DFT results

scheelite GdVO4 by HSE06 → highest spin magnetic moment among all atomic sites 6.956 Bohr magnetons
NaLiNb2O4 (P-3m1, trigonal), periodic 1/1 multilayer by PET-MAD-S 1.6 (machine-learned potential) → lattice thermal conductivity (κ_xx + κ_yy + κ_zz)/3 at 300 K 15.39 W/m·K, lattice thermal conductivity perpendicular to the c axis at 300 K 20.69 W/m·K, phonon thermal conductivity along the c-axis at 300 K 4.800 W/m·K, isotopically pure lattice thermal conductivity κ_pure at 300 K, averaged over x, y and z 15.45 W/m·K
PbSn4Se5 (R-3m, rhombohedral) by BLYP → formation energy per atom -0.5 eV/atom
HfV2AlIn3 (Fmm2, orthorhombic) by PET-OMat-S (machine-learned potential) → atomic volume 19 Å³ per atom
Au2Ga2Te3Se (C2, monoclinic) by r2SCAN → maximum zone-centre vibrational frequency of the computational cell 215.4 cm-1
Cd2HgZnTe4 (Cm, monoclinic) by PBEsol → v_t (polycrystal) 1.580 km s⁻¹, Debye temperature from elastic wave velocities 165.3 K
rock-salt LiBr (Fm-3m, cubic) by AM05 → atomic volume 21 Å³ per atom; vs experimental value: volume 20.81 Å³/atom (diffraction)
LaSc2Ga3 (P4/mmm), -1.6% biaxial strain in the (001) plane by HSE06 → atomic volume 21 Å³ per atom
AuPd2Sn2Sb (R-3m, rhombohedral), constrained to the AuIn2Sn2Sb lattice by r2SCAN → average nearest-neighbor distance ⟨d_NN⟩ 2.648 Å, average distance from the Pd site to its 8 nearest neighbors 3.196 Å
PtCu2Al (P4/mmm, tetragonal) by HSE06 → average DOS within approximately ±0.4 eV of the Fermi level 0.282 states/eV per atom
WOBr3 (C2/m, monoclinic), ε_[100] = +1%, uniaxial by r2SCAN+rVV10 → longest Br bond length in the first coordination shell 2.641 Å
ZrIr7 (Fm-3m, cubic) by r2SCAN → ρ(300 K) 9 uOhm cm
AgCuTl2S4 (I-42m), +1.2% biaxial strain in the (001) plane by HSE06 → computed band gap E_g 0.2 eV
Y3In2Al (P4/mmm) by r2SCAN → computed band gap E_g 0.0 eV
MgCd2P2 (P-3m1, trigonal) by r2SCAN+rVV10 → computed min. direct gap 1.012 eV
Mg3TaPd4 (P4/mmm), on the lattice of Mg3HfPd4 by HSE06 → average DOS within approximately ±0.2 eV of the Fermi level 0.471 states/eV per atom
AgCu2AsSe4 (I-42m) by MACE-MPA-0 (machine-learned potential) → VRH shear modulus G 14.13 GPa, VRH-averaged elastic modulus E 38.77 GPa, elastic stiffness c11 65.98 GPa, elastic stiffness c12 47.92 GPa, elastic stiffness c13 42.99 GPa, elastic stiffness c33 57.66 GPa
BaLaPd2P2 (P-3m1) by HSE06 → atomic volume 23 Å³ per atom
NiAs-type PtSn (P6_3/mmc, hexagonal) by LDA → average DOS within approximately ±0.2 eV of the Fermi level 0.357 states/eV per atom, mean magnitude of the group velocity on the Fermi surface 9.814 10⁵ m/s
CsKRb2Te2 (P-3m1) by vdW-DF → frequency of the lowest Γ-point optical mode (negative values denote imaginary frequencies) 41.64 cm-1
SrGe (P2_1/m, monoclinic) by HSE06 → computed band gap E_g 0.0 eV
PbLaZnNbO6 (R3, rhombohedral) by RS-DDH → computed band gap E_g 4.6 eV
NiAs-type NbS (P6_3/mmc, hexagonal), -1.5% biaxial strain parallel to (10-10) by MACE-MPA-0 (machine-learned potential) → atomic volume 16 Å³ per atom; vs experimental value: unstrained NbS (P63/mmc): volume 15.42 Å³/atom (diffraction)
WHfMoO6 (P1) by optPBE-vdW (remark: not the ground state) → formation energy per atom -2.2 eV/atom